{"compound": "rhombohedral ScAl2CNO", "space_group": "R-3m, rhombohedral", "system": "-3% uniaxial strain along [11-20]", "method": "DFT-HSE06", "calculated E_gap [eV]": 0.75}
{"compound": "rhombohedral NaLaTe2", "space_group": "R-3m, rhombohedral", "method": "OFR2", "electron effective mass [m_e]": 0.50}
{"compound": "K2CdSiTe4", "space_group": "I-42m", "system": "+2.4% shear strain between [110] and [001]", "method": "WC", "E_strain [meV/atom]": 0.460, "shear stress τ [GPa]": 0.195}
{"compound": "rhombohedral Sb2S2Se", "space_group": "R-3m, rhombohedral", "system": "at 1.5 GPa", "method": "rVV10", "softest optical mode frequency at q = 0 (negative if unstable) [cm^-1]": 54.87}
{"compound": "hexagonal Ca6SeS5", "space_group": "P-62m, hexagonal", "method": "PET-OMat-S+D3(BJ) (machine-learned potential)", "volume per atom [Å^3/atom]": 23.2}
{"compound": "trigonal Y3PdAg2", "space_group": "P-3m1, trigonal", "method": "PET-OMAD-S (machine-learned potential)", "elastic tensor component C44 [GPa]": 27.64, "ν (Hill average)": 0.331, "longitudinal sound velocity vl (polycrystalline) [km s⁻¹]": 4.000, "transverse elastic wave velocity in the polycrystal [km s⁻¹]": 2.009, "elastic Debye temperature θD [K]": 238.9}
{"compound": "tetragonal Cd2AsBr", "space_group": "I-42d, tetragonal", "method": "r2SCAN+D3(BJ)", "electron effective mass [m_e]": 0.11}
{"compound": "Ca4TeSI2", "space_group": "P2/m", "method": "r2SCAN+SOC", "E_form [eV/atom]": -1.70}
{"compound": "rhombohedral Mg2NH", "space_group": "R-3m, rhombohedral", "method": "PBEsol+D3", "calculated E_gap [eV]": 2.03}
{"compound": "rhombohedral Li3MoO3F3", "space_group": "R3, rhombohedral", "method": "DFT-HSE06", "E_form [eV/atom]": -2.56}
{"compound": "ZrSn2", "space_group": "Fddd", "method": "DFT-PBEsol", "volume per atom [Å^3/atom]": 22.1}
{"compound": "Mo3Pt", "space_group": "P2/m", "experiment": "Mo3Pt (Pm-3n): volume 15.50 Å³/atom (diffraction)", "method": "EAM (force field)", "remark": "doubtful: it relaxed to a cell whose proportions differ from the given one's by over 8%", "volume per atom [Å^3/atom]": 15.7}
{"compound": "trigonal Ga2AlPAs2", "space_group": "P3m1, trigonal", "system": "+1.5% biaxial strain in the (0001) plane", "method": "DFT-PBEsol", "E_strain [meV/atom]": 4.923, "mean in-plane stress σ∥ (positive = tensile) [GPa]": 2.445}
{"compound": "β-zirconium monosilicide", "system": "+3% biaxial strain in the (010) plane, other dimensions held", "method": "MACE-MPA-0 (machine-learned potential)", "E_strain [meV/atom]": 33.62, "mean in-plane stress σ∥ (positive = tensile) [GPa]": 9.322}
{"compound": "trigonal SnGe5Se5Te", "space_group": "P3m1, trigonal", "system": "at 0.5 GPa", "method": "DFT-HSE06", "calculated E_gap [eV]": 0.60}
{"compound": "orthorhombic Ti2MoSi6", "space_group": "C222, orthorhombic", "method": "DFT-PBEsol", "dimensionless electron–phonon coupling λel-ph": 0.203, "electron mean free path λ (300 K) [nm]": 15.23}